Computed values

OFR2 predicts that rutile-type manganese(II) fluoride has a cell parameter a of 4.838 Å and a cell length c of 3.281 Å. Experiment gives it a = 4.873, c = 3.31 Å (tetragonal, distorted rutile).
HSEsol gives TbFeO3 (space group Pnma) an atomic volume of 11.0 A^3/atom. Experimentally, it has a volume of 11.39 Å³/atom (diffraction).
RPA predicts that magnesite (magnesium carbonate) (geometry optimized with r2SCAN) has a ΔEf of -2.24 eV/atom. Experimentally, it has a formation enthalpy of -266 kcal/mol (298 K).
LAK predicts that Mg2Si (space group Fm-3m) has a cell parameter a of 6.314 Å. When it is measured, a = 6.403 Å (cubic).